Computed values

r2SCAN+U+rVV10 gives tetragonal V₃As₂O₉ [P4bm] a ΔHf of -2.05 eV per atom.
r2SCAN+rVV10 predicts that monoclinic CH₆MnN₁₀ [P2₁/c] has a ΔHf of 0.04 eV per atom.
r2SCAN gives Pd2AuZn4 [I4/mmm] a magnitude of CQ(Zn) of 20.4 MHz and a position of the highest-frequency peak in the zinc NQR spectrum of 6.05 MHz.
r2SCAN predicts that Pd8AuZn2 [C2/m] has an interband contribution to ε2 at 3 eV of 11 and an interband contribution to ε2 at 5 eV of 5.1.
r2SCAN+U gives triclinic V₃O₄F₂ [P-1] a B0 of 182 GPa.
r2SCAN+rVV10 shifted to the HSE06 gap gives orthorhombic PmBr₂Cl [Cmcm] (remark: 4f levels left out) a photon energy at which the direct absorption coefficient reaches 1 μm⁻¹ of 4.64 eV, a calculated onset–gap separation (E_onset − E_gap) of 0.51 eV, a photon energy at which the direct absorption coefficient reaches 10 μm⁻¹ of 5.07 eV, a direct absorption coefficient at 589 nm of 0.00 per μm and a η_max of an ideal 0.5 μm thick solar cell (direct transitions only) of 0.0 %.
r2SCAN predicts that triclinic K₄ZnO₃ [P-1] has a ΔHf of -1.39 eV per atom.
r2SCAN predicts that tetragonal La₅Ni₂As [I4/mcm] has a C11 of 62.0 GPa, a C12 of 54.7 GPa, a C13 of 38.9 GPa, a C33 of 69.6 GPa, a C44 of 11.2 GPa and a C66 of 16.5 GPa.
r2SCAN gives orthorhombic CrCo₅Ir₆ [Immm] a DOS at EF with SOC of 1.10 per eV per atom and an E_coh with spin-orbit coupling of 5.41 eV per atom.
r2SCAN gives CuAg4Ga7 [P-3m1] a spectral width of the hyperbolic regime of 0.00 eV and an average imaginary part of the interband relative permittivity (800–2500 nm) of 61.
r2SCAN+rVV10 gives C2HN3PbS [Pbca] a volume per atom of 15.1 Å³ per atom. Experimentally, it has a volume of 15.30 Å³/atom (296 K, diffraction).
r2SCAN predicts that orthorhombic La₂Cu₃Ga₅ [Ibam] has a Vzz(La) of 5.92 ×10²¹ V/m², a (Vxx − Vyy)/Vzz at the La site of 0.08, a magnitude of CQ(La) of 29.5 MHz and a position of the highest-frequency peak in the lanthanum NQR spectrum of 6.32 MHz.
r2SCAN predicts that tetragonal BaCu₅AgP₂ [P4/mmm] has an average imaginary part of the interband relative permittivity (800–2500 nm) of 13.
r2SCAN predicts that Ag2BeSnS4 [I-4] has an energy separation between the two highest valence bands of 0.17 eV.
r2SCAN shifted to the HSE06 gap gives orthorhombic CuSbF₇ [Imma] a photon energy at which the direct absorption coefficient reaches 1 μm⁻¹ of 5.68 eV, a calculated onset–gap separation (E_onset − E_gap) of 0.81 eV, a photon energy at which the direct absorption coefficient reaches 10 μm⁻¹ of 6.31 eV, a direct absorption coefficient at 589 nm of 0.00 per μm and a η_max of an ideal 0.5 μm thick solar cell (direct transitions only) of 0.0 %.
r2SCAN predicts that monoclinic ScB₁₂H₁₂ [C2/c] has a number of electrons in occupied 3d states per Sc atom of 1.6, an occupied Sc 3d band center relative to the valence band maximum of -2.70 eV, a number of electrons in occupied 2p states per B atom of 2.4, an occupied B 2p band center relative to the valence band maximum of -6.13 eV, a number of electrons in occupied 1s states per H atom of 0.9 and an occupied H 1s band center relative to the valence band maximum of -6.32 eV.